DFT results

Formula, Symmetry, Case, Functional, Remark, Result, experimental value
H1 Li4 N1(001) slab, #88, 4.9 Å film, HSE06@PBE, -, electron affinity 1.30 eV, -
Ga1 In1 O3, #161, -, HSE06@PBE, -, calculated widest gap near the Fermi level 2.949 eV; calculated gap between filled and empty levels 2.949 eV, "Ga1 In1 O3 (β-Ga2O3 type, C2/m): band gap 3.3 eV (approximate)"
EuGe2-type CaSi2, P-3m1, "(11-20) surface, 15.5 Å film", DFT-PBEsol, -, calculated band gap 0.00 eV, "bulk CaSi2 (3-layer polytype, R-3m): band gap 0 eV (metallic, no gap)"
H2 O6 P2 Zr1, -, "neutral hydrogen-site vacancy (VH) in a sheet, 33-atom cell", DFT-PBE, -, height between the outermost atoms 6.104 Å; mean outward shift of the defect site's first shell of neighbours -0.006 Å; largest shift of a host atom 0.018 Å, -
Mo1 Nb1 S1 Se3, #156, "neutral sulfur-site vacancy (VS), 24-atom cell", PBE+D3(BJ), -, mean outward shift of the defect site's first shell of neighbours 0.154 Å; largest shift of a host atom 0.276 Å, -
Al1 Li2 Pd1, #216, -, DFT-PBE, -, density of states within about 0.2 eV of the Fermi level 0.375 states/eV per atom; mean Fermi velocity 8.366 10⁵ m/s, -
Mg1 Te2 Zn1(11-20) slab, #160, 4.4 Å film, HSE06@PBE, -, calculated band gap 3.40 eV, -
O3-KCrS2, -, -, MACE-MPA-0 (machine-learned potential), -, volume 20.5 Å³ per atom, volume 19.99 Å³/atom (diffraction)
Al2 As1 In1 P2, #156, "sulfur replacing phosphorus (SP) (next to 4 Al), 1 in 8", r²SCAN0, -, calculated widest gap near the Fermi level 1.187 eV; calculated gap between filled and empty levels 0.000 eV, -
ilmenite NaNbO3(10-11) slab, -, 17.9 Å film, DFT-PBE, -, ionization energy 6.51 eV, -
In2 S1 Se1, #160, "two-dimensional crystal, 4 layers", rVV10, doubtful, electron affinity 5.09 eV, -
Hf3ZrN4Cl4, Cm, "sheet, 1 layer", optB88-vdW, -, ionization energy 7.02 eV, -
As5 Ga4 In2 P1, #8, -, DFT (r2SCAN), -, formation energy -0.42 eV per atom, -
Sn2S3Se, P3m1, "P substituting for S (site 1 of 3), 1 in 12", PBE+D3(BJ), "doubtful: the moment doesn't fit the electron count, so bands are partly filled on this k-mesh", net spin moment of the cell 0.560 μB; largest spin moment on one atom 0.125 μB, -
Zr, -, "slab cut parallel to the (10-11) plane, about 10 Å thick", revPBE, -, density of states within about 0.2 eV of the Fermi level 1.508 states/eV per atom, -
Zn2NCl, Pna21, -, hybrid DFT (HSE06), -, calculated smallest direct gap 3.519 eV, band gap 3.21 eV
S1 Si1 Zr1, #129, "selenium replacing sulfur (SeS), 1 in 8", DFT-PBE, doubtful: it includes the strain energy of another functional's geometry, substitution energy 0.53 eV, -
Al2 Cd1 Mg1 Sc4, #166, -, DFT-PBE, -, density of states within about 0.4 eV of the Fermi level 0.679 states/eV per atom, -
B1 O4 Sb1, #141, -, DFT-PBEsol, -, calculated band gap 1.54 eV, -
layered perovskite Cs3Sb2Br9, -, "germanium replacing antimony (GeSb), 1 in 4", PBE+D3(BJ), doubtful: it includes the strain energy of another functional's geometry, substitution energy 0.51 eV, -
S4 Ta1 Zr1, -, "neutral zirconium-site vacancy (VZr) in a sheet, 36-atom cell", DFT-PBEsol, -, height between the outermost atoms 3.024 Å; mean outward shift of the defect site's first shell of neighbours -0.015 Å; largest shift of a host atom 0.129 Å, -
Si13 Sn1, #146, "neutral silicon-site vacancy (VSi) (site 1 of 5), 42-atom cell", DFT (LDA), doubtful, net spin moment of the cell 0.251 μB; largest spin moment on one atom 0.040 μB, -
VNbS4, Cmmm, "(010) surface, 4.1 Å film", PET-OMAD-S (machine-learned potential), -, surface energy 0.71 J/m², -
Hf4ZrSe9Te, P3m1, -, DFT-PBEsol, doubtful, density of states within about 0.4 eV of the Fermi level 0.141 states/eV per atom, -